Simulation summary

Formula  Space group  Method  Result  expt.
Hf2RuAl3  No. 194  LDA  density of states within about 0.4 eV of the Fermi level 0.780 states/eV per atom  -
UAu2  No. 65  PBEsol+SOC  density of states within about 0.4 eV of the Fermi level 1.534 states/eV per atom; largest spin moment on one atom 2.206 μB; largest orbital moment on one atom, in size 1.450 μB  UAu2 (P6/mmm): ordered moment = 1 μB (for U, 2 K, magnetometry and neutron diffraction)